DFT results

compound	symmetry	case	functional	result	experiment
tetragonal Ga$_{2}$AsSb	P-4m2	under 0.5 GPa	PBEsol	lattice constant a 4.172 Å; lattice constant c 11.72 Å; density 5.473 g/cm³; mean distance to the nearest neighbour 2.535 Å; shortest distance from Ga to its first shell of neighbours 2.492 Å; longest distance from Ga to its first shell of neighbours 2.608 Å	-
BaSi2	P6/mmm	-0.5% uniaxial strain along [1-100]	PBEsol	lattice constant a 4.091 Å; lattice constant c 5.015 Å; density 4.399 g/cm³; mean distance to the nearest neighbour 2.723 Å; shortest distance from Ba to its first shell of neighbours 3.438 Å; longest distance from Ba to its first shell of neighbours 3.454 Å	unstrained BaSi2 (P6/mmm): a = 4.39, c = 4.83 Å (diffraction); unstrained BaSi2 (orthorhombic BaSi2 type, Pnma): density 3.54 g/cm³
cubic Co$_{4}$AlSiO$_{8}$	F-43m	+2.4% uniaxial strain parallel to [111]	PBE	lattice constant a 8.240 Å; density 4.975 g/cm³; mean distance to the nearest neighbour 1.814 Å; shortest distance from O to its first shell of neighbours 1.679 Å; longest distance from O to its first shell of neighbours 1.790 Å; mean transverse strain -0.766 %	-
trigonal SnSi$_{4}$C$_{3}$Ge$_{2}$	P3m1	under 2.5 GPa	PBEsol	lattice constant a 3.437 Å; lattice constant c 14.60 Å; density 4.585 g/cm³; mean distance to the nearest neighbour 1.999 Å; shortest distance from Si to its first shell of neighbours 1.858 Å; longest distance from Si to its first shell of neighbours 2.053 Å	-
LiSiVO5	P21/m	-	PBE+U	lattice constant a 4.723 Å; lattice constant b 6.266 Å; lattice constant c 6.404 Å; β of the conventional cell 93.70 °	-
WReO$_{6}$	-	isolated sheet	PBEsol	lattice constant a 3.723 Å; lattice constant b 3.751 Å; height between the outermost atoms 6.242 Å; longest distance from O to its first shell of neighbours 1.960 Å	-
orthorhombic PtNiGeSi	Pmn2$_{1}$	-	PBEsol	lattice constant a 3.495 Å; lattice constant b 5.514 Å; lattice constant c 5.848 Å; density 10.45 g/cm³; mean distance to the nearest neighbour 2.399 Å; shortest distance from Ni to its first shell of neighbours 2.370 Å	-
Cs2LiSbI6	Fm-3m	-	r²SCAN	lattice constant a 12.01 Å; density 4.432 g/cm³; mean distance to the nearest neighbour 3.244 Å	-
tetragonal SrCaZrTiO$_{6}$	P-42c	-1% uniaxial strain parallel to [001]	LDA	lattice constant a 5.480 Å; lattice constant c 7.965 Å; density 5.037 g/cm³; mean distance to the nearest neighbour 2.058 Å; shortest distance from O to its first shell of neighbours 1.934 Å; longest distance from O to its first shell of neighbours 2.064 Å	-
tetragonal Fe$_{7}$Co$_{3}$Pd$_{3}$Ni	P4mm	+1.2% (001) biaxial strain	PBE	lattice constant a 2.761 Å; lattice constant c 23.12 Å; density 8.911 g/cm³; mean distance to the nearest neighbour 2.536 Å; shortest distance from Pd to its first shell of neighbours 2.681 Å; longest distance from Pd to its first shell of neighbours 2.761 Å	-
filled skutterudite DyFe4P12	-	-	PBE	lattice constant a 7.777 Å	a = 7.789 Å (filled skutterudite)
tetragonal In$_{2}$AsSb	P-4m2	-	PBEsol	lattice constant a 5.577 Å; lattice constant c 3.133 Å; density 7.264 g/cm³; mean distance to the nearest neighbour 2.872 Å	-
rhombohedral Mo$_{3}$Sb$_{2}$	R-3m	-	r²SCAN	lattice constant a 5.794 Å; lattice constant c 20.21 Å; density 9.008 g/cm³; mean distance to the nearest neighbour 2.755 Å; shortest distance from Mo to its first shell of neighbours 2.690 Å; longest distance from Mo to its first shell of neighbours 3.073 Å	-
Au2MnBa	P4/mmm, no. 123	-	PBEsol	lattice constant a 3.431 Å; lattice constant c 7.486 Å; density 11.05 g/cm³; mean distance to the nearest neighbour 2.941 Å; shortest distance from Au to its first shell of neighbours 2.795 Å; longest distance from Au to its first shell of neighbours 2.800 Å	-
monoclinic Cs$_{3}$Cu$_{8}$Se$_{6}$	C2/m	-	PBEsol	lattice constant a 18.79 Å; lattice constant b 3.977 Å; lattice constant c 10.37 Å; density 6.250 g/cm³; mean distance to the nearest neighbour 2.585 Å; β of the conventional cell 108.8 °	a = 19.076, b = 4.078, c = 10.449 Å (diffraction, on the paper's own axes)
orthorhombic Cs$_{2}$S$_{3}$	Cmc2$_{1}$	-1% (010) biaxial strain	PBEsol	lattice constant a 7.488 Å; lattice constant b 11.09 Å; lattice constant c 7.855 Å; density 3.686 g/cm³; mean distance to the nearest neighbour 2.606 Å; shortest distance from S to its first shell of neighbours 2.090 Å	Cs2S3 (Cmc21): a = 7.712, b = 10.939, c = 8.111 Å (diffraction, on the paper's own axes); unstrained Cs2S3 (Cmc21): density 3.47 g/cm³
monoclinic SnSi$_{2}$O$_{6}$	C2	-2.25% (001) biaxial strain	PBEsol	lattice constant a 8.993 Å; lattice constant b 4.759 Å; lattice constant c 5.739 Å; density 3.663 g/cm³; mean distance to the nearest neighbour 1.662 Å; shortest distance from Si to its first shell of neighbours 1.623 Å	-
tetragonal Pb$_{3}$S$_{2}$Se	I4/mmm	+2.4% (001) biaxial strain	PBE	lattice constant a 4.404 Å; lattice constant c 18.12 Å; density 7.224 g/cm³; mean distance to the nearest neighbour 2.986 Å; shortest distance from Se to its first shell of neighbours 3.085 Å; longest distance from Se to its first shell of neighbours 3.114 Å	-
tetragonal HfZrN$_{2}$	P4/mmm	-3% (001) biaxial strain	PBEsol	lattice constant a 3.103 Å; lattice constant c 4.579 Å; density 11.21 g/cm³; mean distance to the nearest neighbour 2.194 Å; shortest distance from Hf to its first shell of neighbours 2.194 Å; longest distance from Hf to its first shell of neighbours 2.289 Å	-
rhombohedral In$_{3}$GaO$_{6}$	R3	+2% (0001) biaxial strain	PBEsol	lattice constant a 5.500 Å; lattice constant c 13.96 Å; density 6.950 g/cm³; mean distance to the nearest neighbour 2.069 Å; shortest distance from O to its first shell of neighbours 1.993 Å; longest distance from O to its first shell of neighbours 2.295 Å	-
Ba2HfZrTe6	P-3m1	at 3 GPa	PBE	lattice constant a 7.617 Å; lattice constant c 6.446 Å; density 6.716 g/cm³; mean distance to the nearest neighbour 3.045 Å; shortest distance from Ba to its first shell of neighbours 3.792 Å; longest distance from Ba to its first shell of neighbours 3.824 Å	-
orthorhombic V$_{2}$TaMoO$_{8}$	Cmmm	-2.25% uniaxial strain parallel to [100]	PBE	lattice constant a 6.458 Å; lattice constant b 6.684 Å; lattice constant c 6.043 Å; density 6.453 g/cm³; mean distance to the nearest neighbour 1.970 Å; shortest distance from Mo to its first shell of neighbours 1.942 Å	-
orthorhombic SnSb	Pmna	-2% (001) biaxial strain	PBEsol	lattice constant a 5.881 Å; lattice constant b 11.52 Å; lattice constant c 3.198 Å; density 7.370 g/cm³; mean distance to the nearest neighbour 3.001 Å; shortest distance from Sn to its first shell of neighbours 2.980 Å	unstrained SnSb (B1, Fm-3m): density 6.94 g/cm³
orthorhombic GaB$_{3}$N$_{2}$As$_{2}$	Pmm2	under 2 GPa	rev-vdW-DF2	lattice constant a 3.171 Å; lattice constant b 6.103 Å; lattice constant c 5.500 Å; density 4.367 g/cm³; mean distance to the nearest neighbour 1.634 Å; shortest distance from Ga to its first shell of neighbours 1.809 Å	-